DFT results

Formula & Space group & System & Functional & Remark & Result & observed \\
\hline
Ga3Al3TeSe2S3 & P31m & -1% biaxial strain in the (0001) plane & DSH+SOC & - & computed bandgap 2.32 eV & - \\
K2SCl6 & Fm-3m & - & DFT-r2SCAN & - & electron effective mass 0.51 m_e & - \\
B2Al3P3Sb2 & R3m & - & DFT-r2SCAN & - & N(E) within ~0.2 eV of EF 0.120 states/eV per atom & - \\
GaN & Cmc21 & - & DFT-PBEsol & - & volume per atom 11.4 Å³ per atom & GaN (P63mc): volume 11.52 Å³/atom (diffraction) \\
GeSi9C2 & Pmm2 & - & GFN1-xTB (tight binding) & - & lowest q = 0 optical phonon frequency ν_opt (minus sign if imaginary) 80.70 cm⁻¹ & - \\
HfZrS4 & P2/m & -2.4% biaxial strain in the (001) plane & PBEsol on HSE06 bands+SOC & doubtful & isotropically averaged electron mobility μe at 300 K 44.97 cm²/Vs; mean mobility of electrons parallel to the strained plane at T = 300 K 53.50 cm²/Vs; electron drift mobility at 300 K, perpendicular to the strain plane 27.91 cm²/Vs; p-type carrier mobility at 300 K (orientational average) 36.03 cm²/Vs; average μh in the strain plane at 300 K 45.58 cm²/Vs; hole mobility perpendicular to the strained plane at 300 K 16.93 cm²/Vs & - \\
chalcopyrite BeSiN2 & - & - & PET-OMat-S (machine-learned potential) & - & volume per atom 8.5 Å³ per atom & BeSiN2 (Pna21): volume 8.36 Å³/atom (diffraction) \\
ZrP2O6F2 & P-3m1 & +3% biaxial strain in the (0001) plane & B3LYP & - & computed minimum direct band gap 5.874 eV & - \\
ZnSc2ZrN4 & I-4 & - & DFT-r2SCAN & without LO-TO splitting & top zone-centre optical mode 691 cm⁻¹ & - \\
Ca4SeTe3 & Cmmm & +1.5% uniaxial strain along [010] & DFT-PBEsol & - & volume per atom 30.0 Å³ per atom & - \\
2H-MoTe2 & P63/mmc & - & DD-r2SCANH & - & computed bandgap 1.12 eV & band gap 1.0 eV (indirect, bulk) \\
ScBiSb2Se2Te4 & Pm & - & rVV10 & - & lowest q = 0 optical phonon frequency ν_opt (minus sign if imaginary) 37.92 cm⁻¹ & - \\